Computed values

Within LDA+U, ilmenite NiTiO3 (remark: not the ground state) is found to have a net magnetic moment of 0.4 μB per atom. When NiTiO3 (R-3) is measured, the saturation moment per atom is 0.446 μB (in a saturating field, 1.5 K, pulsed-field magnetisation).

Within DFT-HSE06, the CoNi5(110) surface (space group P4/mmm) (6.9 Å thick) (remark: doubtful: the run may have ended in a false, metastable or unconverged electronic or spin state) is found to have a net magnetic moment of 1.0 μB per atom.

Within DFT-HSE06, the CoPt4Ni(101) surface (space group P4/mmm) (10.5 Å thick) is found to have a net magnetic moment of 0.8 μB per atom.

Within DFT-PBEsol, Rb3Mn2Br7 (space group I4/mmm) (remark: not the ground state) is found to have a net magnetic moment of 0.8 μB per atom.

Within DFT-r2SCAN, RhCoNi2Ag2 (space group P1) (remark: doubtful: it relaxed to a cell whose proportions differ from the given one's by over 8%) is found to have a net magnetic moment of 0.7 μB per atom.

Within DFT-PBEsol, Ti2V2GaS8 (space group Imm2) is found to have a net magnetic moment of 0.1 μB per atom.

Within optPBE-vdW, SmPdZn (space group P-62m) is found to have a net magnetic moment of 2.0 μB per atom.

the Co3Si(010) surface (space group Cmcm) (11.0 Å thick) was studied in BEEF-vdW, where its net magnetic moment equals 0.8 μB per atom.

Within DFT-r2SCAN, Mn3Ga2Al2 (space group C2/m) is found to have a net magnetic moment of 1.2 μB per atom.

Co4Cu (space group I4/m) was studied in DFT-r2SCAN, where its net magnetic moment equals 1.5 μB per atom.

the CrPt5(010) surface (space group Cmmm) (11.7 Å thick) was studied in DFT-r2SCAN, where its net magnetic moment equals 0.5 μB per atom.

Within DFT-HSE06, L12 Fe3Ga is found to have a net magnetic moment of 2.1 μB per atom.